DFT results

GAM gives omega-phase zirconium a V/N of 23.6 Å³ per atom. When Zr (Im-3m) is measured, the volume is 23.72 Å³/atom (diffraction). BEEF-vdW predicts that CsHS₃ in P2₁, monoclinic has a V/N of 30.6 Å³ per atom. r²SCAN gives Ag2CuTaTe4 in P-42m (at 6 GPa) a V/N of 26.1 Å³ per atom. MACE-MPA-0 (machine-learned potential) gives Mg₃HgO₄ in C2/m, monoclinic a V/N of 11.0 Å³ per atom.